Calculated properties

Calculations on ordered In0.75Ga0.25Se0.75S0.25 [R3m] with vdW-DF2 yield a direction-averaged hole mass m_h (harmonic mean) of 0.136 m_e. Calculations on a 2D form of VI3 with r²SCAN+rVV10 (remark: doubtful) yield an E_vac − E_F of 5.70 eV. Calculations on ZnMg2O3 [I4/mmm] (+1% (100) biaxial strain, out-of-plane dimension fixed) with GGA-PBEsol yield an ε_s of 14.9. Calculations on Np2KS6 [Immm] with r²SCAN-L yield an electronic density of states near the Fermi level (within about 0.2 eV) of 0.728 states/eV per atom, a spin polarization near the Fermi level of 99.72 % and a largest local magnetic moment (spin contribution) of 3.446 μB. Calculations on PdZrSi [Pnma] (at 2 GPa) with HSE06 yield a calculated VBM–CBM gap of 0.00 eV. Calculations on Ca2Ni2O5 [P4/mmm] (+3.6% biaxial strain in the (110) plane) with PET-OMAD-S (machine-learned potential) yield a volume of 11.5 Å3/atom. With PET-OMat-S (machine-learned potential), we obtain for CrBO4 [I-4] a lowest zone-center optical phonon frequency (negative if imaginary) of 182.7 cm⁻¹. With r²SCAN, we obtain for NiMg2SrF8 [P2/m] (remark: doubtful) a m_e* of 4.32 m_e. With GGA-PBEsol, we obtain for Ni6RhMn [Fmmm] an E_form of -0.01 eV/atom. Calculations on Cu6Ag6RuCo3 [Pm] (+1% axial strain in the [100] direction) with r²SCAN yield a magnetic moment of 0.41 μB/atom. Calculations on Al3NiCoIrZr3 [P-6] (+1.2% isotropic strain within the (0001) plane) with GGA-PBEsol yield a volume of 16.1 Å3/atom. With GGA-PBEsol, we obtain for CuRu4Sr2Sb3 [P-4m2] an electronic density of states near the Fermi level (within about 0.2 eV) of 0.727 states/eV per atom. With LDA, we obtain for A15 Mo3Si [Pm-3n] (remark: doubtful) an electronic density of states near the Fermi level (within about 0.2 eV) of 0.497 states/eV per atom. With GGA-PBEsol, we obtain for SnFeCu2S4 [Fmm2] a volume of 19.0 Å3/atom. When SnFeCu2S4 (P-42m) is measured, the volume is 19.84 Å³/atom (diffraction). With GGA-PBEsol, we obtain for ZrSi5N8 [F-43m] (cell parameters taken from GeSi5N8) a m_e* of 0.52 m_e. Calculations on Ir5GaAl4 [P4/mmm] (+1.5% shear strain between [110] and [001]) with HSE06 yield a calculated VBM–CBM gap of 0.00 eV. Calculations on Zr2Si [Pnma] (-1.2% isotropic strain within the (001) plane) with r²SCAN yield a distance from zirconium to the furthest atom in its first coordination sphere of 3.263 Å and a lattice strain Δd/d_0 of the (001) planes of 0.908 %. With revM11, we obtain for AgRbCsSb [P2_1/m] a calculated VBM–CBM gap of 5.44 eV. Calculations on ordered Ga0.625Al0.375As0.125Sb0.875 [Pmm2] with HSE06 yield a calculated direct gap E_g,dir of 1.033 eV. Calculations on Ge5H10N2Te2 [C2/c] (at 6 GPa) with N12 yield a calculated VBM–CBM gap of 1.78 eV. Calculations on Nb2SiC [P6_3/mmc] with PET-OMAD-S (machine-learned potential) yield an elastic constant C44 of 172.8 GPa, a ν (Hill average) of 0.276, a speed of sound (longitudinal, polycrystalline) of 7.024 km/s, a polycrystalline transverse sound velocity of 3.909 km/s and an elastic Debye temperature θ_D of 541.5 K. Calculations on CrRbSe2 [R-3m] with OFR2 yield a magnetic moment of 0.75 μB/atom. Calculations on BiAg3Se4 [P-43m] with PET-MAD-S 1.6 (machine-learned potential) yield a speed of sound (longitudinal, polycrystalline) of 2.960 km/s, a polycrystalline transverse sound velocity of 1.085 km/s and an elastic Debye temperature θ_D of 120.1 K. Calculations on Ba4Cu8SnBiAs6 [I-42m] with GAM yield a calculated VBM–CBM gap of 0.00 eV. Calculations on Y2AuPd3 [P4mm] with HSE06 yield a volume of 19.6 Å3/atom. Calculations on ordered Hg0.4Cd0.6Se0.6Te0.4 [Cm] with Stillinger-Weber (force field) yield a volume of 30.2 Å3/atom. Calculations on LiCN [Pnma] (under +3.6% shear between [001] and [010]) with GGA-PBEsol yield a m_e* of 1.35 m_e. Calculations on C28H20F4N6 [P2_1/m] (at 1.5 GPa) with rVV10 yield an a of 6.340 Å, a unit cell dimension b of 22.84 Å, a c lattice constant of 7.985 Å, a ρ_calc of 1.604 g/cm3, a mean nearest-neighbor separation of 1.195 Å and a ΔV/V of -8.014 %. Experiment gives C28H20F4N6 (P21/m) a = 6.585, b = 22.91, c = 8.31 Å (single crystal, 100 K, synchrotron single-crystal X-ray diffraction, on the paper's own axes). Calculations on CuLuBaS2Se [Cmcm] (cell parameters taken from BaLaCuS2Se) with r²SCAN yield a mean nearest-neighbor separation of 2.607 Å and a ⟨d_NN⟩ (Lu site, 6-fold coordination) of 2.836 Å. With GGA-PBEsol, we obtain for Cd4ZnHgS6 [P1] a m_e* of 0.10 m_e. With MACE-MPA-0+D3(BJ) (machine-learned potential), we obtain for PtHf3S2Se6 [P2/m] an E_form of -1.09 eV/atom. With r²SCAN, we obtain for 8H-SiC a calculated VBM–CBM gap of 2.14 eV. Measurements on it find a band gap of 2.86 eV (8H, indirect, exciton gap).